rhombohedral MgGeN2 [R3m, #160]
functional: r²SCAN
calculated bandgap energy: 0.61 eV
measured: MgGeN2 (Pna21): band gap 4.28 eV (film, optical transmittance)

NbPO5 [P4/nmm], +1.6% biaxial strain in the (100) plane
functional: r2SCAN+D3(BJ)-ATM
calculated bandgap energy: 3.72 eV

tetragonal ReNCl4 [I4, #79], at 6 gigapascals
functional: HSE
calculated bandgap energy: 1.57 eV

monoclinic Mg2BeTe3 [Cc, #9]
functional: r2SCAN-L
calculated bandgap energy: 2.67 eV

orthorhombic WO2Cl2 [Cmcm, #63]
functional: HSE
calculated bandgap energy: 3.54 eV
measured: WO2Cl2 (Cc): band gap 2.8 eV (UV-vis diffuse reflectance)

ZnGa2S2Te2 [C2]
functional: HISS
calculated bandgap energy: 2.14 eV

hexagonal BiHBr2 [P6_3/mmc, #194]
functional: HSE06+D3
calculated bandgap energy: 1.48 eV

monoclinic HfZrS4 [C2/m, #12], -4.5% strain applied along the [010] axis
functional: HSE06+D3(BJ)
calculated bandgap energy: 1.21 eV

rhombohedral GeSi8C [R3m, #160], under biaxial strain of +1.5% in the (10-10) plane
functional: AM05
calculated bandgap energy: 0.00 eV

Ta2WMo [P4/mmm]
functional: optB88-vdW
calculated bandgap energy: 0.00 eV

ScInN2 [R-3m], at 3 GPa
functional: HSE
calculated bandgap energy: 3.07 eV

orthorhombic Zr2CuB2 [Cmmm, #65]
functional: r²SCAN
calculated bandgap energy: 0.00 eV

tetragonal SnBiO2Cl [I4mm, #107]
functional: DD-r2SCANH
calculated bandgap energy: 2.79 eV

NaMoTl2F6 [Fm-3m]
functional: PBEsol+SOC
calculated bandgap energy: 0.50 eV

orthorhombic Tl3NbO4 [Imm2, #44]
functional: HSE
calculated bandgap energy: 3.35 eV

monoclinic MgAs2O6 [C2/m, #12], with the lattice vectors of MgV2O6
functional: HSE
calculated bandgap energy: 3.84 eV

trigonal HfZrPtS6 [P3m1, #156], under biaxial strain of +2.25% in the (0001) plane
functional: r2SCAN+D3(BJ)
calculated bandgap energy: 0.92 eV

orthorhombic InGa2B2As5 [Imm2, #44]
functional: r²SCAN
calculated bandgap energy: 0.55 eV

monoclinic In2Ga2AsP2Sb [P2, #3]
functional: GGA-PBEsol
calculated bandgap energy: 0.00 eV

CsInW2O8 [P-3m1]
functional: PBE0
calculated bandgap energy: 7.09 eV

monoclinic BiSb3S4Te2 [Cm, #8]
functional: PBEsol+D3
calculated bandgap energy: 0.54 eV

rhombohedral Sn3TeSe5 [R3, #146], under biaxial strain of +0.75% in the (0001) plane
functional: HSE
calculated bandgap energy: 0.89 eV

Ca2LaLu [P4mm]
functional: HISS
calculated bandgap energy: 0.00 eV

hexagonal Li2CuAs [P6_3/mmc, #194]
functional: HSE
calculated bandgap energy: 0.00 eV